Formula & Space group & Theory & Remark & Result & experiment \\
\hline
alpha-MnS & Fm-3m & r²SCAN & - & calculated minimum vertical gap between the valence and conduction bands 2.14 eV & - \\
Ba3Bi4O9 & R3 & r2SCAN+U & - & calculated minimum vertical gap between the valence and conduction bands 2.47 eV & - \\
MgAl2Te4 & I-4 & HSE & - & calculated minimum vertical gap between the valence and conduction bands 2.99 eV; calculated band gap with SOC 2.66 eV & - \\
ScWO4 & Cmmm & r2SCAN+U & - & calculated minimum vertical gap between the valence and conduction bands 2.27 eV & - \\
pyrochlore Nd2Pt2O7 & - & HSE & 4f levels left out & calculated minimum vertical gap between the valence and conduction bands 3.14 eV; calculated band gap with SOC 2.60 eV & - \\
Tl2Ba2Te3 & I213 & HSE & - & calculated minimum vertical gap between the valence and conduction bands 2.09 eV & - \\
HgIn2Se2S2 & F-43m & r2SCAN+rVV10 & - & calculated minimum vertical gap between the valence and conduction bands 0.47 eV & - \\
BaAgCuTe2 & Pnma & HSE06+D3 & - & calculated minimum vertical gap between the valence and conduction bands 1.51 eV; calculated band gap with SOC 1.22 eV; volumetric mass density 7.13 g/cc; formation energy with respect to competing phases 3 meV per atom & - \\
Na2BiS2 & P-1 & HSE & - & calculated minimum vertical gap between the valence and conduction bands 1.91 eV & - \\
TmCrO4Cl & C2/m & HSE & 4f levels left out & calculated minimum vertical gap between the valence and conduction bands 2.69 eV & - \\
KLaTeSe & R3m & HSE & - & calculated minimum vertical gap between the valence and conduction bands 2.92 eV; calculated band gap with SOC 2.12 eV & - \\
Y3AlO6 & Cmc21 & HSE & - & calculated minimum vertical gap between the valence and conduction bands 6.22 eV & - \\
CuBSe2 & P-4m2 & HSE & - & calculated minimum vertical gap between the valence and conduction bands 1.39 eV & - \\
Na4CuCl5 & C2/m & r2SCANh & - & calculated minimum vertical gap between the valence and conduction bands 4.60 eV; volumetric mass density 2.46 g/cc; formation energy with respect to competing phases 17 meV per atom & - \\
SrLu2O4 & Pnma & r²SCAN & - & calculated minimum vertical gap between the valence and conduction bands 4.07 eV & - \\
CaY2HfSe6 & C2/m & r2SCANh & - & calculated minimum vertical gap between the valence and conduction bands 2.72 eV; calculated band gap with SOC 2.07 eV; volumetric mass density 5.05 g/cc; formation energy with respect to competing phases 13 meV per atom & - \\
NbSbO5 & Cc & HSE & - & calculated minimum vertical gap between the valence and conduction bands 4.17 eV & - \\
KNa3Li2Sb2 & R-3m & HSE & - & calculated minimum vertical gap between the valence and conduction bands 1.76 eV & - \\
AgCuZnSnTe4 & I-4 & HSE & - & calculated minimum vertical gap between the valence and conduction bands 0.43 eV; calculated band gap with SOC 0.19 eV & - \\
BaSrMgMoO6 & F-43m & HSE & - & calculated minimum vertical gap between the valence and conduction bands 3.50 eV; calculated band gap with SOC 3.42 eV & - \\
HgCd3O4 & Pmn21 & HSE & - & calculated minimum vertical gap between the valence and conduction bands 0.60 eV & - \\
Li2MgO2 & P-3m1 & HSE & - & calculated minimum vertical gap between the valence and conduction bands 6.88 eV & - \\
MgVO2 & I41/amd & HSE & - & calculated minimum vertical gap between the valence and conduction bands 3.75 eV; volumetric mass density 4.62 g/cc; formation energy with respect to competing phases 8 meV per atom & - \\
Lu2S3 & C2/m & HSE & - & calculated minimum vertical gap between the valence and conduction bands 3.11 eV; calculated band gap with SOC 2.70 eV & Lu2S3 (R-3c): band gap 3.44 eV (295 K, optical absorption edge) \\